DFT results

1. zinc-blende GeSi (F-43m), Ga on Ge's site: a hydrogen-like model (on r2SCAN's band mass) (remark: a hydrogen-like estimate) ionisation energy of the defect's deepest level with respect to the closer band edge 0.03 eV, dopant acceptor ionisation energy from the valence-band edge 0.03 eV
2. Fe6Ga2B (Fm-3m), (111) surface, slab: large: r2SCAN meta-GGA DFT-r2SCAN adsorption energy of atomic fluorine -1.083 eV
3. rhombohedral Ag3NO3Se (R3c): r2SCAN+rVV10 incompressibility 65 GPa
4. orthorhombic F5KSbTl (Cmcm): r2SCAN meta-GGA incompressibility 20 GPa
5. B19 VPt (Pmma): r2SCAN meta-GGA shear modulus G 120 GPa, tensile modulus 305 GPa
6. orthorhombic As2CuIn3Se2 (Cmm2): r2SCAN+rVV10 average volume per atom 26.3 Å3/atom
7. monoclinic NSb31Si16Zn16 (C2), (40-1) surface: r2SCAN meta-GGA E_surf 0.64 J m⁻²
8. orthorhombic Ga4MgNi (Cmcm): r2SCAN meta-GGA calculated band gap 0.00 eV
9. Cd2Ga2S5 (R3m): r2SCAN+rVV10 average volume per atom 21.7 Å3/atom
10. hexagonal AuGeLu (P63mc): r2SCAN meta-GGA average volume per atom 19.9 Å3/atom [measured: volume = 19.68 Å³/atom (diffraction)]
11. orthorhombic PtSc2Si (Amm2): DFT-LDA calculated band gap 0.00 eV
12. CuIn2PSe2 (I-4m2): HSE06+D3 calculated band gap 0.96 eV